First-principles data

Sr2MnReO6 in Fm-3m / PBE+U / average volume per atom: 13.3 Å³ per atom
ordered RbTa<sub>0.5</sub>Nb<sub>0.5</sub>O<sub>3</sub> in P4/mmm / DFT (LDA) / average volume per atom: 12.7 Å³ per atom
RbCd<sub>2</sub>AsSe in I-4m2 / PET-OMAD-S+D3(BJ) (machine-learned potential) / average volume per atom: 31.7 Å³ per atom
AgAlSi<sub>2</sub>N<sub>4</sub> in I-4 / DFT-PBE / average volume per atom: 10.7 Å³ per atom
MgGeN2 in R3m / LAK / average volume per atom: 12.1 Å³ per atom
B1 CsBr / DFT-r2SCAN / average volume per atom: 49.0 Å³ per atom
SiTi in Fm-3m, -1.5% biaxial strain in the (001) plane / DFT-PBEsol / average volume per atom: 15.6 Å³ per atom
MnBiFe<sub>2</sub>O<sub>6</sub> in R3, under 3 GPa / DFT-PBE / average volume per atom: 11.3 Å³ per atom
Mn<sub>3</sub>Fe<sub>2</sub>O<sub>5</sub> in R-3m / MACE-MPA-0 (machine-learned potential) / average volume per atom: 11.4 Å³ per atom
ordered Hg<sub>0.25</sub>Zn<sub>0.75</sub>Se<sub>0.5</sub>Te<sub>0.5</sub> in Pmm2 / DFT-PBEsol / average volume per atom: 26.5 Å³ per atom
ordered HgSe<sub>0.5</sub>Te<sub>0.5</sub> in R3m / PBE+D3 / average volume per atom: 32.3 Å³ per atom
TaCo<sub>3</sub> in R-3m, uniaxially strained by +1.5% along [0001] / MACE-MPA-0 (machine-learned potential) / average volume per atom: 12.3 Å³ per atom; vs experimental value: unstrained TaCo3 (R-3m): volume = 12.21 Å³/atom (diffraction)
ordered Si<sub>2.5</sub>Ge<sub>0.5</sub>C<sub>2</sub> in Imm2, uniaxially strained by -2% along [010] / DFT-r2SCAN / average volume per atom: 11.8 Å³ per atom
AuIn4 in Ccce, -0.75% biaxial strain in the (001) plane / MACE-MPA-0 (machine-learned potential) / average volume per atom: 25.5 Å³ per atom
rocksalt InAs / DFT-PBE / average volume per atom: 23.8 Å³ per atom; vs experimental value: InAs (F-43m): volume = 27.79 Å³/atom (diffraction)
FeCoB<sub>2</sub> in P2<sub>1</sub>/m, uniaxially strained by +3% along [100] / PET-OMat-S (machine-learned potential) / average volume per atom: 7.9 Å³ per atom